## PbAl2HfO6 (Imm2)
GW (G0W0@PBE) results
theoretical smallest direct gap: 4.939 eV

## CaC2-type BaO2
GW (G0W0@PBEsol) results
theoretical smallest direct gap: 3.987 eV

## Cd3Al2SnO8 (Cm)
r2SCAN+D3(BJ) results
theoretical smallest direct gap: 1.519 eV

## B20 CoSi, (111) biaxial strain, ε = +1.6%
B3LYP results
remark: doubtful: the step to a band edge, which was taken from another method's bands, may not hold here
theoretical smallest direct gap: 0.600 eV

## Pb3W2O9 (R-3c)
HSE06@PBE results
theoretical smallest direct gap: 4.387 eV

## A-type Y2O3 (P-3m1), -1% biaxial strain in the (10-10) plane
PBE results
theoretical smallest direct gap: 4.747 eV
measured: unstrained Y2O3 (Ia-3): band gap = 5.6 eV (approximate)

## ScCu2GaO4 (P-3m1), (0001) biaxial strain, ε = -1.5%
HSE06 results
theoretical smallest direct gap: 3.552 eV

## NaLaSn2O6 (Fm-3m)
r²SCAN results
theoretical smallest direct gap: 1.956 eV

## CaPbZr2O6 (Pmm2)
PBE results
theoretical smallest direct gap: 3.618 eV

## In2AlAs3 (Pm), under uniaxial strain of -1.2% in the [100] direction
HSE06@PBE results
theoretical smallest direct gap: 0.985 eV

## β-tridymite SiO2 (P63/mmc), (0001) biaxial strain, ε = +1.2%
PBE0@PBE results
theoretical smallest direct gap: 7.867 eV
measured: unstrained SiO2 (P42/mnm): optical gap = 8.75 eV (single crystal, 290 K, optical absorption threshold)

## Cs4ZnCl6 (Im-3m), external pressure of 4.5 GPa
LDA results
theoretical smallest direct gap: 3.787 eV

## MgZn3S2Te2 (P3m1)
PBEsol results
theoretical smallest direct gap: 0.408 eV

## CdSiO3 (Pmn21)
HSE06 results
theoretical smallest direct gap: 3.422 eV
measured: CdSiO3 (P21/c): band gap = 5.1 eV (powder, 10 K, synchrotron UV-VUV luminescence excitation edge)

## ordered WS1.5Se0.5 (P3m1)
LDA results
theoretical smallest direct gap: 1.500 eV

## Ga2AlAs3 (P3m1)
PBE results
theoretical smallest direct gap: 0.521 eV

## Mg2CdZnSe4 (Pm)
PW91 results
theoretical smallest direct gap: 1.420 eV

## tetragonal TlSe
r²SCAN results
theoretical smallest direct gap: 0.973 eV
measured: smallest direct gap = 0.99 eV (in the basal plane, polarised optical measurement)

## ordered Sn0.125Si0.875C (P3m1), under uniaxial strain of -3% in the [0001] direction
HSE06@PBE results
theoretical smallest direct gap: 3.705 eV

## SrO (P4/nmm)
HSE06 results
theoretical smallest direct gap: 5.016 eV
measured: SrO (phase not stated): smallest direct gap = 5.79 eV (2 K, at X)

## GaAlNP (Cm)
LDA results
remark: doubtful: the gap is so narrow that the bands may be crossed or inverted
theoretical smallest direct gap: 0.263 eV

## KTl2AsO4 (I-42m)
r²SCAN results
theoretical smallest direct gap: 1.303 eV

## Ba2CdTeS6 (I4/m)
r2SCAN+D3(BJ) results
remark: doubtful: it relaxed to a cell whose proportions differ from the given one's by over 8%
theoretical smallest direct gap: 0.155 eV

## BiSbSe2Te (C2/m), -3% uniaxial strain along [001], other dimensions held
revPBE+D3(BJ) results
theoretical smallest direct gap: 0.152 eV
measured: unstrained BiSbSe2Te (tetradymite solid solution, R-3m): band gap = 0.3 eV (77 K, scanning tunneling spectroscopy)

## cubic HfO2 (Fm-3m)
PBE0@PBE results
theoretical smallest direct gap: 6.391 eV
measured: HfO2 (monoclinic, P21/c): smallest direct gap = 5.61 eV (powder, 300 K, diffuse reflectance)

## Ba2CaTeO6 (I4/m)
PBE results
remark: doubtful
theoretical smallest direct gap: 3.083 eV

## Zn3S2Se (P3m1), +4.5% biaxial strain in the (0001) plane
WC results
theoretical smallest direct gap: 1.214 eV

## InGaAsSb (P3m1), +3% shear strain between [0001] and [1-100]
PBEsol results
remark: doubtful: the gap is so narrow that the bands may be crossed or inverted
theoretical smallest direct gap: 0.045 eV

## SrPbZrTiO6 (Pmm2)
SCAN results
theoretical smallest direct gap: 3.249 eV

## Sc2Ge2Te5 (P-3m1), +1.6% biaxial strain parallel to (10-10), zero out-of-plane strain
rev-vdW-DF2 results
theoretical smallest direct gap: 0.838 eV

## GeSb2Se4 (R3m)
HSEsol results
remark: doubtful: the step to a band edge, which was taken from another method's bands, may not hold here
theoretical smallest direct gap: 0.156 eV

## BN (F-43m), under uniaxial strain of -3% in the [111] direction
HSE06 results
theoretical smallest direct gap: 10.26 eV
measured: BN (hexagonal (layered), P63/mmc): smallest direct gap = 6.42 eV (film, 300 K, photocurrent excitation spectroscopy)